beta-LaYbS3: theory against experiment

Volume. Calculations give 22.6 Å³/atom with SOGGA, 23.62 Å³/atom with r2SCAN+rVV10 and 23.95 Å³/atom with r2SCAN. In the lab it is 23.58 Å³/atom (diffraction).